DFT results

With PBEsol, we obtain for In6Te2S in C2/m an average volume per atom of 28 Å^3/atom.
With TM, we obtain for Ti2ZnGa in P4/mmm (+1.2% biaxial strain in the (001) plane) an electronic density of states near the Fermi level (within about 0.2 eV) of 0.874 states/eV per atom, an average band velocity magnitude at EF of 2.419 10⁵ m/s, a strain energy per atom of 0.798 meV/atom and an average in-plane stress (tensile positive) of 0.905 GPa.
With HSE06, we obtain for GaCu2Ag in P4/mmm, no. 123 an electronic density of states near the Fermi level (within about 0.2 eV) of 0.227 states/eV per atom, an average band velocity magnitude at EF of 13.35 10⁵ m/s, an elastic constant C11 of 151.7 GPa, an elastic constant C12 of 65.50 GPa, an elastic constant C13 of 110.0 GPa and an elastic constant C33 of 110.9 GPa.
With HISS, we obtain for C5H4N2O2 in P2_1/m, no. 11 (at 1 GPa) a calculated smallest direct gap of 4.984 eV.
With r2SCAN, we obtain for BaCuNiF6 in C2, no. 5 a total magnetic moment per atom of 0.3 μB/atom.
Calculations on Cr4NiGaC2 in P-6m2, no. 187 with SevenNet-0 (machine-learned potential) yield an elastic constant C44 of 56.77 GPa, a Poisson's ratio (Hill) of 0.367, a speed of sound (longitudinal, polycrystalline) of 5.682 km/s, a transverse acoustic velocity vT in polycrystalline form of 2.603 km/s and a Debye temperature ΘD from the average sound velocity of 396.3 K.
With MACE-MPA-0 (machine-learned potential), we obtain for Ta5In11 in P4mm, no. 99 a formation energy per atom of 0.3 eV/atom.
Calculations on 87R-SiC (-1.5% uniaxial strain along [1-100]) with HSE06 yield a ⟨ε⊥⟩ of 0.228 %.
With WC, we obtain for Hf3ZrC2 in Pm, no. 6 (+2% uniaxial strain along [010]) an electronic density of states near the Fermi level (within about 0.2 eV) of 0.557 states/eV per atom.
Calculations on CuRuFeAl in F-43m with MACE-MPA-0 (machine-learned potential) yield a G_Hill of 41.83 GPa, a VRH-averaged elastic modulus E of 115.9 GPa, an elastic constant C11 of 174.0 GPa, an elastic constant C12 of 164.8 GPa, an elastic constant C44 of 118.2 GPa and a Poisson's ratio (Hill) of 0.385.
With SevenNet-l3i5 (machine-learned potential), we obtain for BaCu2Al in R-3m a G_Hill of 18.47 GPa, a VRH-averaged elastic modulus E of 49.37 GPa, an elastic constant C11 of 106.6 GPa, an elastic constant C12 of 48.24 GPa, an elastic constant C13 of 25.03 GPa and an elastic constant C33 of 65.72 GPa.
With BEEF-vdW, we obtain for Hf2Zr2Se7Te in Pm, no. 6 an average volume per atom of 28 Å^3/atom.
With PBEsol, we obtain for NiGe3S4 in Pmmm, no. 47 an electronic density of states near the Fermi level (within about 0.2 eV) of 0.489 states/eV per atom, a spin polarisation near the Fermi level of -1.19 % and a largest local magnetic moment (spin contribution) of 0.079 μB.
With HSE06, we obtain for Sr2TeSe2 in I4/mmm (at 4 GPa) an average electron effective mass of 0.32 m0.
With r2SCAN, we obtain for γ′-Ni3Al in Pm-3m, no. 221 a B0 of 203 GPa. In the lab, it shows a bulk modulus of 171 GPa.
With PBEsol, we obtain for LiVTe2 in P-3m1, no. 164 an average volume per atom of 21 Å^3/atom.
Calculations on Y6NiGe2 in P-62m, no. 189 (-1% biaxial strain in the (10-10) plane) with HSE06 yield an electronic density of states near the Fermi level (within about 0.2 eV) of 1.040 states/eV per atom.
Calculations on NbSn2S2Se4 in C2/m, no. 12 with rev-vdW-DF2 yield a formation energy per atom of -0.5 eV/atom.
With PBEsol+DMFT, we obtain for Sr3HfMn2O9 in P-3m1, no. 164 a largest long-lived d-shell local moment in the paramagnetic state of 2.931 μB and a maximum equal-time d-shell moment of 3.136 μB.
Calculations on TaW3Se8 in Pmm2, no. 25 (-0.8% biaxial strain in the (010) plane) with rev-vdW-DF2 yield a strain energy per atom of 1.851 meV/atom and an average in-plane stress (tensile positive) of -1.764 GPa.
Calculations on Au8Zn2Al in C2/m, no. 12 (-1% biaxial strain in the (100) plane) with r2SCAN yield an electronic density of states near the Fermi level (within about 0.4 eV) of 0.256 states/eV per atom, a strain energy per atom of 1.391 meV/atom and an average in-plane stress (tensile positive) of -1.199 GPa.
Calculations on Ir4In3Pb3 in P2/m, no. 10 with PBEsol yield a Debye temperature ΘD from the average sound velocity of 195.9 K.
Calculations on K2SiAsP in Ima2, no. 46 (-2.4% uniaxial strain along [001]) with HSE06 yield a calculated energy gap of 1.9 eV.
With WC, we obtain for Ba3SiSe in Imma, no. 74 (remark: doubtful: the gap is so narrow that the bands may be crossed or inverted) a calculated smallest direct gap of 0.203 eV.
With HSE06+D3, we obtain for Ta2O5 in P-1, no. 2 (on the lattice of V2O5) a calculated smallest direct gap of 4.810 eV. In the lab, unstrained Ta2O5 (Amm2) shows a band gap of 4.0 eV (powder, diffuse reflectance).
With MACE-MPA-0 (machine-learned potential), we obtain for Cd5OS4 in I-4m2, no. 119 a G_Hill of 14.45 GPa, a VRH-averaged elastic modulus E of 40.01 GPa, an elastic constant C11 of 89.19 GPa, an elastic constant C12 of 33.89 GPa, an elastic constant C13 of 51.98 GPa and an elastic constant C33 of 65.10 GPa.
Calculations on BaSr2AlO4F in I4/mcm, no. 140 (-0.8% biaxial strain in the (110) plane) with r2SCAN (remark: doubtful) yield an average electron effective mass of 1.11 m0.
Calculations on AmBi in R-3m, no. 166 with PBEsol yield a Debye temperature ΘD from the average sound velocity of 136.2 K.
With PBEsol+SOC, we obtain for Co4CuSn5 in P4/mmm, no. 123 an electronic density of states near the Fermi level (within about 0.2 eV) of 0.765 states/eV per atom, a largest local magnetic moment (spin contribution) of 0.645 μB and a largest absolute orbital contribution to an atom's magnetic moment of 0.044 μB.
With r2SCAN+D3(BJ), we obtain for TiMo3Se6Te2 in Cm, no. 8 an average volume per atom of 22 Å^3/atom.
With r2SCAN, we obtain for RuRhCo2Al4 in I4/mmm, no. 139 (-0.75% biaxial strain in the (001) plane) a lattice parameter along the a axis of 4.091 angstrom, a cell length c of 11.63 angstrom, a theoretical density of 7.333 g cm⁻³, a nearest-neighbor distance averaged over all atoms of 2.495 angstrom, a smallest first-neighbour distance of ruthenium of 2.539 angstrom and a maximum first-shell Ru–neighbour separation r_max of 2.539 angstrom.
With r2SCAN, we obtain for TaMnIrNi in Pmmm, no. 47 a total magnetic moment per atom of 0.7 μB/atom.